DFT results

AuInO2 (R-3m, No. 166), -3% uniaxial strain along [11-20], other dimensions held by PBEsol -> density of states within about 0.2 eV of the Fermi level 0.132 states/eV per atom, energy relative to the unstrained cell 8.008 meV/atom, uniaxial stress, positive in tension -5.600 GPa, mean Fermi velocity 2.233 10⁵ m/s
LiHfAu2 (Fm-3m), at 2 GPa by LAK -> density of states within about 0.2 eV of the Fermi level 0.519 states/eV per atom, mean Fermi velocity 7.003 10⁵ m/s
TaInS2 (P-6m2, No. 187) by PBE -> density of states within about 0.2 eV of the Fermi level 0.379 states/eV per atom, mean Fermi velocity 4.893 10⁵ m/s, shear modulus (Hill average) 26.62 GPa, Young's modulus (Hill average) 68.58 GPa, elastic constant C11 144.5 GPa, elastic constant C12 41.27 GPa
D03-ordered Fe3Al by PBEsol -> density of states within about 0.2 eV of the Fermi level 0.889 states/eV per atom, mean Fermi velocity 2.511 10⁵ m/s, spin polarisation near the Fermi level -45.88 %, largest spin moment on one atom 2.395 μB [measured: ordered moment = 1.5 μB (for Fe)]
PtZn (P63/mmc, No. 194) by revTPSS (remark: doubtful) -> density of states within about 0.2 eV of the Fermi level 0.278 states/eV per atom
PtS2 (Pnnm, No. 58) by revPBE -> density of states within about 0.2 eV of the Fermi level 0.473 states/eV per atom
MnFeCo3Ni3 (P4mm, No. 99), on the lattice of MnFePd3Ni3 by WC -> density of states within about 0.2 eV of the Fermi level 1.162 states/eV per atom, spin polarisation near the Fermi level -67.09 %, largest spin moment on one atom 3.520 μB
CoCu2Al3 (Fmm2) by PBE -> density of states within about 0.2 eV of the Fermi level 0.496 states/eV per atom
InGaS2 (P4/mmm, No. 123) by PBE -> density of states within about 0.2 eV of the Fermi level 0.386 states/eV per atom, shear modulus (Hill average) 23.68 GPa, Young's modulus (Hill average) 62.88 GPa, elastic constant C11 94.07 GPa, elastic constant C12 46.65 GPa, elastic constant C13 38.23 GPa
TiMoN2 (P-6m2, No. 187) by PBE -> density of states within about 0.2 eV of the Fermi level 0.337 states/eV per atom, mean Fermi velocity 2.094 10⁵ m/s
TaMoSe4, 2D sheet, +2% uniaxial strain in its plane, at right angles to a shortest lattice vector, other dimensions held by r2SCAN -> density of states within about 0.2 eV of the Fermi level 0.487 states/eV per atom, energy relative to the unstrained cell 4.081 meV/atom, uniaxial stress, positive in tension 2.047 N/m
TiFe (Pm-3m, No. 221) by PBE -> density of states within about 0.2 eV of the Fermi level 0.273 states/eV per atom
hcp Ag (P63/mmc), +1.5% biaxial strain in the (0001) plane, other dimensions held by SCC-DFTB (tight binding) -> density of states within about 0.2 eV of the Fermi level 0.358 states/eV per atom, mean Fermi velocity 11.11 10⁵ m/s, energy relative to the unstrained cell 6.100 meV/atom, mean in-plane stress, positive in tension 3.291 GPa
Cu2TlSe2 (I4/mmm, No. 139), on the lattice of Cu2TlTe2 by LDA -> density of states within about 0.2 eV of the Fermi level 0.420 states/eV per atom
TaC (P3m1, No. 156) by PBE -> density of states within about 0.2 eV of the Fermi level 0.453 states/eV per atom
MnP-type CoAs by LDA -> density of states within about 0.2 eV of the Fermi level 0.630 states/eV per atom
CuAl2-type Zr2Rh by PBEsol -> density of states within about 0.2 eV of the Fermi level 1.363 states/eV per atom
FePt2Ni5 (P4/mmm, No. 123), +0.75% biaxial strain in the (001) plane by PBEsol -> density of states within about 0.2 eV of the Fermi level 1.281 states/eV per atom, spin polarisation near the Fermi level -56.76 %, largest spin moment on one atom 2.910 μB, energy relative to the unstrained cell 1.065 meV/atom, mean in-plane stress, positive in tension 1.963 GPa
VNbO4 (Cmmm, No. 65) by LDA -> density of states within about 0.2 eV of the Fermi level 0.605 states/eV per atom, spin polarisation near the Fermi level 78.83 %, largest spin moment on one atom 1.170 μB
HoAs (Fm-3m), +3% biaxial strain in the (110) plane by revTPSS (remark: not the ground state; doubtful) -> density of states within about 0.2 eV of the Fermi level 0.526 states/eV per atom, spin polarisation near the Fermi level -65.61 %
ZrMoN2 (R-3m), +5.4% shear strain between [11-20] and [0001] by PBEsol -> density of states within about 0.2 eV of the Fermi level 0.552 states/eV per atom, mean Fermi velocity 4.723 10⁵ m/s
SnGe6Si (P3m1) by PW91 -> density of states within about 0.2 eV of the Fermi level 0.049 states/eV per atom
NbReB (Fmmm, No. 69) by PBEsol -> density of states within about 0.2 eV of the Fermi level 0.672 states/eV per atom
Mn2PBr (P3m1, No. 156) by LDA (remark: doubtful) -> density of states within about 0.2 eV of the Fermi level 0.567 states/eV per atom, spin polarisation near the Fermi level -41.07 %